1. Y4PtCu3 (Pmm2): HISS+SOC atomic volume 22.2 Å³ per atom
2. Al<sub>2</sub>Pd (Fm-3m, cubic): PBEsol atomic volume 17.0 Å³ per atom
3. Sn2Ge3SeTe4 (R3m): MACE-MPA-0 (machine-learned potential) atomic volume 29.5 Å³ per atom
4. CdHgMgS<sub>4</sub>Zn (I-4, tetragonal): r²SCAN atomic volume 23.2 Å³ per atom
5. As<sub>4</sub>Be<sub>4</sub>GeP<sub>2</sub>Sb<sub>2</sub>Si<sub>3</sub> (P1, triclinic): PBEsol atomic volume 19.6 Å³ per atom
6. PtGeS (Pca21): r²SCAN atomic volume 17.1 Å³ per atom
7. rutile ruthenium(IV) oxide: MACE-MPA-0 (machine-learned potential) atomic volume 11.0 Å³ per atom; vs experimental value: volume = 10.46 Å³/atom (diffraction)
8. Al<sub>4</sub>Co<sub>2</sub>CuRu (I4/mmm, tetragonal): r²SCAN+rVV10 atomic volume 12.1 Å³ per atom
9. Cu<sub>2</sub>S<sub>2</sub>SnTe (Cc, monoclinic): SevenNet-0 (machine-learned potential) atomic volume 23.2 Å³ per atom
10. La2Ni3PdAu3 (Cm): PBEsol atomic volume 17.4 Å³ per atom
11. Al<sub>2</sub>BaS<sub>2</sub>Se<sub>2</sub> (Cccm, orthorhombic): WC atomic volume 26.6 Å³ per atom
12. CrCuTe<sub>8</sub>Ti<sub>3</sub> (R3m, rhombohedral): SevenNet-l3i5 (machine-learned potential) atomic volume 26.9 Å³ per atom
13. Nb4N3 (Fmmm): HSE06 atomic volume 11.7 Å³ per atom
14. titanium sesquioxide (Pbcn, orthorhombic): SevenNet-0 (machine-learned potential) atomic volume 10.3 Å³ per atom; vs experimental value: Ti2O3 (R-3c): volume = 10.44 Å³/atom (diffraction)
15. Co<sub>2</sub>Cu<sub>2</sub>Ni (C2/m, monoclinic): PBEsol atomic volume 10.8 Å³ per atom
16. GaHf<sub>3</sub>MnSb<sub>2</sub>Zr<sub>2</sub> (Amm2, orthorhombic): HISS atomic volume 21.5 Å³ per atom
17. Ag<sub>3</sub>Pt<sub>5</sub> (Amm2, orthorhombic): HISS atomic volume 15.8 Å³ per atom
18. Nb<sub>4</sub>Se<sub>8</sub>Sn (F-43m, cubic): PET-OMAD-S (machine-learned potential) atomic volume 22.4 Å³ per atom
19. AuGeLa (P-6m2, hexagonal): PBEsol atomic volume 23.2 Å³ per atom; vs experimental value: AuGeLa (P63mc): volume = 23.45 Å³/atom (diffraction)
20. Mo<sub>6</sub>Nb<sub>2</sub>Ti (P-31m, trigonal): r²SCAN atomic volume 16.1 Å³ per atom
21. Sr3SiO (Pnma): HSE06 atomic volume 25.6 Å³ per atom; vs experimental value: volume = 25.54 Å³/atom (diffraction)
22. MgZn2O3 (Cc): PBEsol atomic volume 11.8 Å³ per atom
23. Mg<sub>2</sub>Nb<sub>2</sub>O<sub>7</sub> (C2/m, monoclinic): HSE06 atomic volume 13.5 Å³ per atom
24. Ge<sub>5</sub>SiTaTi<sub>2</sub> (C2, monoclinic): HSE03 atomic volume 15.5 Å³ per atom
25. CrGa<sub>2</sub>S<sub>4</sub> (P-3m1, trigonal): r²SCAN+rVV10 atomic volume 20.2 Å³ per atom
26. CCuKSi (P4mm, tetragonal): HSE06 atomic volume 29.2 Å³ per atom
27. Li<sub>2</sub>O<sub>4</sub>PbRb<sub>2</sub> (C2/m, monoclinic): r²SCAN atomic volume 14.4 Å³ per atom
28. C<sub>2</sub>Hf<sub>3</sub>MoN<sub>2</sub> (C2, monoclinic): PBEsol atomic volume 11.4 Å³ per atom
29. AlIrMnNb (F-43m, cubic): PBEsol atomic volume 13.9 Å³ per atom
30. zinc(II) selenide (Cmc2<sub>1</sub>, orthorhombic): PBEsol atomic volume 22.4 Å³ per atom; vs experimental value: ZnSe (F-43m): volume = 22.76 Å³/atom (diffraction)
31. Al<sub>3</sub>Pd<sub>4</sub>Ti (R-3m, rhombohedral): MACE-MPA-0 (machine-learned potential) atomic volume 14.9 Å³ per atom
32. BCa<sub>2</sub>ClN<sub>2</sub> (Pnma, orthorhombic): r²SCAN atomic volume 17.0 Å³ per atom; vs experimental value: volume = 16.94 Å³/atom (diffraction)